Computed values

compound; symmetry; case; functional; remark; result; lab value
monoclinic MgCd4HgSeS5; Cm; -; GGA-PBEsol; -; "hole eff. mass (directional harmonic avg.) 0.314 m_0; E_mix (ref. MgCd4HgSe6 and MgCd4HgS6, both Cm) 7.352 meV per atom"; -
monoclinic ZnV2O6 (zinc metavanadate); C2; -; HSEsol; -; "computed widest gap in the density of states around E_F 4.006 eV; computed HOMO-LUMO energy gap ΔE_HL 4.006 eV"; ZnV2O6 (C2/m): band gap 2.09 eV (powder, diffuse reflectance)
CdO; Fm-3m; (001) surface, 7.1 Å film; PBE+D3(BJ); doubtful; work function 4.90 eV; -
cubic SrPbTi2O6; Fm-3m; -; r2SCAN meta-GGA; -; formation energy -3.03 eV per atom; -
WMoSi4; C2/m; neutral Mo vacancy, 36-atom cell; GGA-PBE; -; DOS near E_F (about ±0.4 eV) 0.135 states/eV per atom; -
tetragonal ZrSiO4 (zirconium(IV) silicate); I41/amd; -; HSE06@PBE; -; "computed widest gap in the density of states around E_F 6.714 eV; computed HOMO-LUMO energy gap ΔE_HL 6.714 eV"; band gap 6.5 eV (body-centred tetragonal, approximate experimental value)
ZrGe2Si3N8; Pm; -; DFT-LDA; -; computed bandgap energy 2.21 eV; -
orthorhombic WVO4; Cmmm; (100) surface plane, 10.0-Å-thick slab; GGA-PBE; -; work function 4.58 eV; -
tetragonal ZnSiBi2; I-42d; -; PBE+D3(BJ); -; DOS near E_F (about ±0.4 eV) 0.096 states/eV per atom; -
orthorhombic Al3As2Sb; Imm2; point defect Sn_Sb, 1/5 substitution; PET-OMat-S (machine-learned potential); -; ΔE_sub 1.14 eV; -
MoN; P63/mmc; -; GGA-PBE; -; DOS near E_F (about ±0.4 eV) 0.418 states/eV per atom; -
Ta; Im-3m; neutral Ta vacancy, 32-atom cell, from the pure elements; r2SCAN meta-GGA; -; ΔE_f 3.00 eV; Ta (bcc, Im-3m): vacancy formation energy 2.95 eV